| Crystal | Space group | Method | Remark | Atomic volume [Å3/atom] | experiment |
|---|---|---|---|---|---|
| HfZr3Zn2In5 | Pm | r2SCAN+SOC | - | 20.7 | - |
| Ru3IrS8 | R-3 | MACE-MPA-0 (machine-learned potential) | - | 15.3 | - |
| Zr4MoGa3 | I4/mcm | hybrid DFT (HSE06) | - | 18.7 | - |
| TiMoCo6Al4 | I4/mmm | PET-OMat-S (machine-learned potential) | - | 12.1 | - |
| Ag2HgSiS3Te | Cm | PET-OMat-S+D3(BJ) (machine-learned potential) | - | 23.6 | - |
| Mg2AlGa3O8 | R-3m | DFT (r2SCAN) | - | 10.2 | - |
| Ta2RuN3 | P-62m | DFT (PBEsol) | - | 10.9 | - |
| HfPd4In3 | I4/mmm | DFT (r2SCAN) | - | 17.5 | - |
| In2O3 | C2/m | SevenNet-l3i5 (machine-learned potential) | - | 12.8 | In2O3 (R-3c): volume 12.61 Å³/atom (diffraction) |
| FeCu2Al4 | Fmmm | DFT (PBEsol) | - | 13.7 | - |
| AlGa3Sn4Te4 | Pm | rVV10 | - | 33.7 | - |
| BaSr3La2O6 | C2 | DFT (PBEsol) | - | 17.2 | - |
| La2Rh2In | Cmce | SevenNet-l3i5 (machine-learned potential) | doubtful: it relaxed to a cell whose proportions differ from the given one's by over 8% | 23.9 | - |
| Li10ZnAgCu2 | C2 | PET-OMat-S (machine-learned potential) | - | 15.5 | - |
| Ag2HgSI2 | Cmc21 | DFT (PBEsol) | - | 30.1 | volume 30.60 Å³/atom (diffraction) |
| MgInBi | Pnma | PET-OMat-S (machine-learned potential) | - | 29.5 | - |
| Au2Al | I41/amd | DFT (r2SCAN) | - | 17.2 | - |
| Sc2SnN | R-3m | DFT (PBEsol) | - | 16.6 | - |
| Ag2SO3 | P21/c | PET-OMAD-S (machine-learned potential) | - | 14.3 | volume 14.69 Å³/atom (diffraction) |
| V3Rh7 | C2/m | SevenNet-l3i5 (machine-learned potential) | doubtful: it relaxed to a cell whose proportions differ from the given one's by over 8% | 14.0 | - |
| AuBi2F12 | P-1 | rVV10 | - | 14.5 | - |
| Au3InBi | P3m1 | SevenNet-l3i5 (machine-learned potential) | - | 23.6 | - |
| ZrTiZnGa | F222 | DFT (r2SCAN) | - | 16.9 | - |
| LaVOSe2 | C2/m | DFT (r2SCAN) | - | 19.4 | volume 19.20 Å³/atom (293 K, diffraction) |
| InGa4AlN3As3 | P3 | DFT (r2SCAN) | - | 17.2 | - |
| Au5Zn2 | C2/c | PET-OMAD-S (machine-learned potential) | - | 16.1 | - |
| Ca3W2N6 | I4/mmm | DFT (r2SCAN) | - | 13.5 | - |
| Sr2AlGeP | P21/m | DFT (PBEsol) | - | 27.7 | - |
| SrMg2Sn2 | P4/nmm | DFT (r2SCAN) | - | 27.9 | - |
| MgCu2TiS4 | I-4 | hybrid DFT (HSE06) | - | 19.8 | - |
| NaAgPbSe2 | P2/c | DFT (r2SCAN) | - | 27.5 | - |
| BaLa2Co | R3m | DFT (r2SCAN) | - | 37.3 | - |